Simulation summary

Compound; Space group; System; Theory; Remark; Result; experimental value
YAgGe (yttrium silver germanide); P6₃/mmc; -; r2SCAN+SOC; -; density of electronic states g(E) within roughly 0.4 eV on either side of the Fermi level 0.304 states/eV per atom; -
intermetallic NbMoWAl; P4/mmm; (2,2) superlattice; mBEEF; -; density of electronic states g(E) within roughly 0.4 eV on either side of the Fermi level 0.798 states/eV per atom; -
intermetallic TaTi; P-3m1; (2,2) superlattice; revTPSS; -; density of electronic states g(E) within roughly 0.4 eV on either side of the Fermi level 1.386 states/eV per atom; -
Nb₂NiPtGe₂ (niobium nickel platinum germanide); Pmc2₁; (1,1) superlattice; r2SCAN+rVV10; -; density of electronic states g(E) within roughly 0.4 eV on either side of the Fermi level 0.577 states/eV per atom; -
intermetallic VZnAlGa; I-4m2; (1,1) superlattice; MS2; -; density of electronic states g(E) within roughly 0.4 eV on either side of the Fermi level 0.559 states/eV per atom; -
intermetallic Mg₂NiAl; P6₃/mmc; -; HSE06; -; density of electronic states g(E) within roughly 0.4 eV on either side of the Fermi level 0.286 states/eV per atom; -
Sc₂SbS; R-3m; -; r²SCAN; -; density of electronic states g(E) within roughly 0.4 eV on either side of the Fermi level 0.441 states/eV per atom; -
CuF2; P42/mnm; -; vdW-DF-cx; doubtful: the run may have ended in a false, metastable or unconverged electronic or spin state; "density of electronic states g(E) within roughly 0.4 eV on either side of the Fermi level 0.872 states/eV per atom; largest atomic spin magnetic moment 0.000 Bohr magnetons"; CuF2 (monoclinic distorted rutile, P21/c): ordered moment 0.75 μB (for Cu, neutron powder diffraction)
aluminium monotelluride; P6₃/mmc; -; PBEsol; -; density of electronic states g(E) within roughly 0.4 eV on either side of the Fermi level 0.332 states/eV per atom; -
rock salt indium monoarsenide; -; -; SOGGA; -; "density of electronic states g(E) within roughly 0.4 eV on either side of the Fermi level 0.510 states/eV per atom; modulus of rigidity (Hill average) 28.94 GPa; E_Hill 77.08 GPa; single-crystal elastic constant C11 162.5 GPa; single-crystal elastic constant C12 33.23 GPa; single-crystal elastic constant C44 15.75 GPa"; InAs (F-43m): shear modulus 28 GPa, Young's modulus 76 GPa (polycrystal)
LaFeGe; P4/nmm; -; r²SCAN; -; "density of electronic states g(E) within roughly 0.4 eV on either side of the Fermi level 0.831 states/eV per atom; modulus of rigidity (Hill average) 35.16 GPa; E_Hill 89.21 GPa; single-crystal elastic constant C11 158.6 GPa; single-crystal elastic constant C12 62.50 GPa; single-crystal elastic constant C13 35.35 GPa"; -
intermetallic IrSn₂; Fm-3m; -; HSE06; -; density of electronic states g(E) within roughly 0.4 eV on either side of the Fermi level 0.346 states/eV per atom; -